MS-B86bl run on tetragonal Al6 Mg1 Sc1 [P4/mmm, no. 123] finished: volume = 17.7 Å³/atom
rVV10 run on C12H12Br4CuN2 [P-1], +0.8% biaxial strain in the (100) plane finished: volume = 12.3 Å³/atom; vs observed: unstrained C12H12Br4CuN2 (P-1): volume = 12.62 Å³/atom (120 K, diffraction)
LAK run on hexagonal Al1 Pt1 [P6_3/mmc, no. 194] finished: density of states within about 0.2 eV of the Fermi level = 0.235 states/eV per atom, mean Fermi velocity = 10.43 10⁵ m/s
r2SCAN+rVV10 run on VCr7 [I4/mmm] (remark: doubtful: the reference from which the result counts may be unsound) finished: energy of formation = 0.18 eV/atom
PET-MAD-S 1.6+D3(BJ) (machine-learned potential) run on tetragonal Ba1 La2 Nb2 O9 [I4/mmm, no. 139] finished: volume = 13.9 Å³/atom
HSE run on tetragonal Hg2 Te3 Zn1 [I4/mmm, no. 139] finished: energy of formation = -0.12 eV/atom
HSE06+D3(BJ) run on orthorhombic Cu1 F1 O1 [Pna2_1, no. 33] finished: net moment = 0.17 μB/atom
r²SCAN run on tetragonal Fe4 Mn1 Ni1 Pd2 [P4/mmm, no. 123], +2.4% [100] uniaxial strain, lateral dimensions fixed finished: net moment = 2.15 μB/atom
rVV10 run on triclinic Mn2 S8 Ti1 V1 [P-1, no. 2] finished: density of states within about 0.4 eV of the Fermi level = 0.502 states/eV per atom, spin polarisation near the Fermi level = 17.50 %, largest spin moment on one atom = 2.779 μB, energy relative to the P-1 order with 67% unlike pairs = 1.002 meV/atom
SevenNet-0 (machine-learned potential) run on Sn4S5Te3 [P3m1] (remark: doubtful: it includes the strain energy of another functional's geometry) finished: energy of formation = -0.26 eV/atom
r2SCAN+D3(BJ) run on demicheleite-(Br) (BiSBr) [Pnma, no. 62], (010) in-plane biaxial strain of +3.6%, no out-of-plane cell relaxation finished: mean distance to the nearest neighbour = 2.740 Å, shortest distance from Bi to its first shell of neighbours = 2.599 Å, longest distance from Bi to its first shell of neighbours = 3.022 Å
rSCAN run on cubic Al1 Ge1 Ni1 [F-43m, no. 216] finished: density of states within about 0.2 eV of the Fermi level = 0.330 states/eV per atom, mean Fermi velocity = 9.152 10⁵ m/s
r²SCAN run on rhombohedral Cd2 Ga3 Zn3 [R32, no. 155], +2% (0001) biaxial strain finished: calculated band gap = 0.00 eV
PET-OMat-S (machine-learned potential) run on monoclinic As1 Ge1 La4 Se2 [P2/m, no. 10] finished: energy of formation = -1.66 eV/atom
r²SCAN run on tetragonal Ge1 Hf1 Ni1 [P4/nmm, no. 129] finished: energy of formation = -0.73 eV/atom
HSE run on tetragonal Ba5 Bi2 O1 Se1 [P4/mmm, no. 123] finished: calculated smallest direct gap = 1.068 eV